DFT results

| compound | space group | case | experiment | method | remark | result |
|---|---|---|---|---|---|---|
| VReB<sub>2</sub> (vanadium rhenium boride) | No. 38 | - | - | DFT (PBE) | - | density 11.27 g/cm³; energy above competing phases 29 meV/atom; cohesive energy 7.00 eV/atom; states at Fermi level 0.53 per eV per atom |
| Cs<sub>2</sub>OsCl<sub>6</sub> (cesium osmium chloride) | No. 225 | - | - | r2SCAN+rVV10 | - | computed least direct gap 0.45 eV |
| Ca<sub>2</sub>CrSbO<sub>6</sub> | No. 146 | - | Ca2CrSbO6 (P21/c): saturation moment per atom = 0.236 μB (powder, 5 K, magnetometry) | r2SCAN+U | - | net moment 0.00 μB/atom |
| intermetallic Ni<sub>9</sub>Bi | No. 123 | double counting: fixed, kelvin: 600 | - | PBEsol+DMFT at 600 K with a fixed double counting, paramagnetic | - | paramagnet's gap by DMFT 0.0 eV; mass enhancement by DMFT 2.0; electronic heat capacity coefficient γ by DMFT, per formula unit 142.3 mJ/(mol K²); paramagnet's largest lasting local moment along one axis by DMFT 0.3 μB; largest instantaneous local moment along one axis by DMFT 1.04 μB |
| Z phase (CrTaN) | - | - | - | DFT (r2SCAN) | - | bulk modulus 268 GPa |
| FeO(OH) | Cm | - | - | r2SCAN+U | - | net moment 0.00 μB/atom |
| AgBa<sub>2</sub>ScO<sub>4</sub> (silver barium scandium oxide) | No. 123 | - | - | DFT (r2SCAN) | - | volume 17.9 Å³/atom |
| Ac2SnI2 | R-3m | - | - | hybrid DFT (HSE06) | - | computed least direct gap 0.82 eV |
| GaAl(BO3)2 | C2 | - | - | DFT (r2SCAN) | - | density 4.32 g/cm³; energy above competing phases 3 meV/atom; cohesive energy 6.23 eV/atom |
| NaCaLaSb2 | P3m1 | - | - | DFT (r2SCAN) | - | volume 33.8 Å³/atom |
| Sr<sub>2</sub>CoH<sub>6</sub> (strontium cobalt hydride) | No. 225 | - | - | DFT (r2SCAN) | - | density 3.94 g/cm³; cohesive energy 3.05 eV/atom; states at Fermi level 0.11 per eV per atom |
| ZnTiN<sub>2</sub> (zinc titanium nitride) | No. 156 | - | - | DFT (r2SCAN) | - | density 5.54 g/cm³; energy above competing phases 44 meV/atom; cohesive energy 4.95 eV/atom |
| RbFeCl4 | I41/a | - | RbFeCl4 (Pnma): volume = 31.08 Å³/atom (293 K, diffraction) | r2SCAN+rVV10 | - | volume 29.9 Å³/atom |
| Li5CSe2 | C2/m | - | - | hybrid DFT (HSE06) | - | computed band gap 3.59 eV |
| Cr<sub>5</sub>MnAs<sub>2</sub> (chromium manganese arsenide) | No. 115 | - | - | DFT (PBE) | - | shear modulus 108 GPa; Young's modulus 276 GPa |
| YCu2As2 | P-3m1 | - | - | DFT (r2SCAN) | - | density 6.54 g/cm³; energy above competing phases 27 meV/atom; cohesive energy 4.25 eV/atom; states at Fermi level 0.43 per eV per atom |
| YPdAl | Pnma | - | - | DFT (r2SCAN) | - | volume 19.8 Å³/atom |
| intermetallic HoMgGa | No. 189 | - | - | DFT (r2SCAN) | 4f moments left out | net moment 0.00 μB/atom |
| Zn2Si2BN5 | P21 | compare: mixture | - | DFT (PBEsol) | - | band gap in PBEsol 3.40 eV |
| VN<sub>2</sub>Br<sub>2</sub> | No. 71 | - | - | r2SCAN+rVV10 | - | volume 21.6 Å³/atom |
| Li<sub>7</sub>Pr<sub>2</sub>C (lithium praseodymium carbide) | No. 129 | - | - | r2SCAN+rVV10 | - | volume 23.1 Å³/atom |
| Yb<sub>3</sub>PbB (ytterbium lead boride) | No. 221 | - | - | DFT (r2SCAN) | - | largest atomic moment 0.32 μB; magnetisation 0.14 T; size of the spin polarisation at Fermi level 53 %; lead of parallel spins over the best other order 4 meV per magnetic atom |
| AgHgNiCl6 | Pc | - | - | r2SCAN+rVV10 | - | energy of formation -0.79 eV/atom |
| TlMnF<sub>4</sub> (thallium manganese fluoride) | No. 15 | - | - | r2SCAN+U | - | spin polarisation of a current along its best direction 0.0 %; largest altermagnetic splitting 0.00 eV; mean altermagnetic splitting 0.000 eV; lead of the best altermagnetic order over the best other -17.9 meV per magnetic atom |